First-principles data

Crystal & Space group & Case & experiment & Theory & V/N [Å3/atom] \\
\hline
iridium zinc boride (Ir2ZnB2) & I4/mmm, tetragonal & biaxial ε∥ = -2.4%, (001) plane & unstrained Ir2ZnB2 (I4/mmm): volume = 11.08 Å³/atom (diffraction) & PET-OMAD-S+D3(BJ) (machine-learned potential) & 10 \\
Cs2NaLaCl6 & P4/mmm & at 6 GPa & - & DFT (r2SCAN) & 28 \\
monoclinic Ti$_{3}$SiO$_{8}$ & C2/m, #12 & +2% biaxial strain in the (001) plane & - & PET-OMat-S+D3(BJ) (machine-learned potential) & 10 \\
rock-salt SnS & - & - & volume = 24.39 Å³/atom (diffraction) & DFT (r2SCAN) & 24 \\
β-cristobalite SiO$_{2}$ & Fd$\bar{3}$m, #227 & - & volume = 15.04 Å³/atom (diffraction) & PBEsol+U & 17 \\
monoclinic TaPtS$_{4}$ & P2/m, #10 & at 2 GPa & - & DFT (LDA) & 18 \\
tetragonal WO$_{3}$ & P4/nmm, #129 & -0.5% biaxial strain in the (100) plane & unstrained WO3 (P4/nmm): volume = 13.83 Å³/atom (diffraction) & DFT (r2SCAN) & 14 \\
tetragonal ThRu$_{2}$Ge$_{2}$ & I4/mmm, #139 & - & - & DFT-PBEsol & 18 \\